Computed values

Ba2AlSi3 (Imm2) / DFT (r2SCAN) / volumetric mass density: 4.032 g/cm3 / ⟨dNN⟩: 2.735 angstrom / cell parameter a: 4.597 angstrom / unit cell dimension b: 4.703 angstrom / unit-cell edge length c: 14.70 angstrom / ⟨d⟩ from the Ba site to its 12 NNs: 3.466 angstrom
orthorhombic Al2CuPt (Cmme) / PET-MAD-S 1.6 (machine-learned potential) / softest optical mode frequency at q = 0 (negative if unstable): 51.54 cm^-1
monoclinic ordered Al0.5In0.5Se2 (C2/m) / r²SCAN+D3(BJ) / formation energy: -0.61 eV per atom
Ca2AlTaO6 (R-3) / MS0 / effective mass of electrons: 1.28 m0
orthorhombic Sr4SeTeS2 (Cmmm) / PET-OMat-S (machine-learned potential) / polycrystalline transverse sound velocity: 2.541 km s⁻¹ / ΘD (elastic): 265.8 K
orthorhombic PtPd2ReO6 (Cmmm) / DFT (r2SCAN) / calculated band-gap energy: 0.00 eV
rhombohedral Cd6MgSeTe6 (R3m) / r²SCAN0 / calculated Eg (direct): 2.526 eV
rhombohedral Zn4NiY (R3m) / LAK / density of electronic states g(E) within roughly 0.2 eV on either side of the Fermi level: 0.498 states/eV per atom
tetragonal Cd2Be2STe3 (P-4m2) / DFT-PBEsol / elastic stiffness coefficient c13: 44.59 GPa / elastic stiffness coefficient c33: 81.60 GPa / elastic stiffness coefficient c44: 22.83 GPa / ν (Hill average): 0.330 / longitudinal wave speed cL in a polycrystal: 3.914 km s⁻¹ / polycrystalline transverse sound velocity: 1.973 km s⁻¹
IrRh3 (I4/mmm) / PBEsol+DMFT / calculated band-gap energy: 0.00 eV
TiPt2 (Immm) / HSEsol (remark: without LO-TO splitting) / maximum zone-center phonon frequency (no LO-TO splitting): 229 cm^-1
cubic AlPt4Ba (F-43m) / RPA@r²SCAN / formation energy: -0.49 eV per atom
monoclinic CdZn3Pb2O6 (C2) / PBEsol+D3(BJ) / effective mass of electrons: 1.00 m0
tetragonal NbCo2Si2 (I4/mmm) / hybrid DFT (HSE06) / softest optical mode frequency at q = 0 (negative if unstable): 151.0 cm^-1
monoclinic Al2Ga2N3P (Cm) / MACE-MPA-0 (machine-learned potential) / Hill shear modulus: 63.69 GPa / Young's modulus (Voigt–Reuss–Hill average): 162.5 GPa / ν (Hill average): 0.276 / calculated Vickers hardness (empirical relation): 9.617 GPa / longitudinal wave speed cL in a polycrystal: 7.075 km s⁻¹ / polycrystalline transverse sound velocity: 3.938 km s⁻¹
tetragonal Zn2SiO4 (I-42m) / DFT-PBEsol / birefringence Δn (ne − no): -0.007 [observed: Zn2SiO4 (rhombohedral, R-3): size of the birefringence 0.02]
tetragonal Pd2CoAgAs2 (P-4m2) / PET-OMat-S (machine-learned potential) / average volume per atom: 15.8 Å3/atom
monoclinic ordered Zr0.5Ti0.5O2 (C2), +3% biaxial strain in the (001) plane, other dimensions held / GW (G₀W₀@PBE) / calculated Eg (direct): 5.104 eV [observed: unstrained Zr0.5Ti0.5O2 (alloy, Pbcn): band gap 3.65 eV (diffuse reflectance at room temperature)]
cubic ZnPdCuMg (F-43m) / MACE-MPA-0 (machine-learned potential) / softest optical mode frequency at q = 0 (negative if unstable): 105.2 cm^-1
triclinic Al2CuLiSeTe3 (P1) / DFT-PBEsol / formation energy: -0.55 eV per atom
orthorhombic MgCaSi3 (Pmn2_1) / DFT (LDA) / calculated band-gap energy: 0.00 eV
monoclinic BiZnMgK3O6 (C2) / DFT-PBEsol (remark: without LO-TO splitting) / maximum zone-center phonon frequency (no LO-TO splitting): 530 cm^-1
BaRuNiGe2 (I-4m2) / DFT (r2SCAN) / density of electronic states g(E) within roughly 0.2 eV on either side of the Fermi level: 0.305 states/eV per atom / unscreened plasma energy averaged over polarisation directions: 2.920 eV / bare in-plane plasma frequency ωp,ab: 2.636 eV / bare c-axis plasma frequency ωp,c: 3.418 eV / ρ0λ averaged over transport directions: 29.85 10⁻¹⁶ Ω m² / in-plane ρ0 × λ (⊥ c): 35.27 10⁻¹⁶ Ω m²
orthorhombic BiCuSrS3 (Cmcm) / hybrid DFT (HSE06) / average volume per atom: 22.7 Å3/atom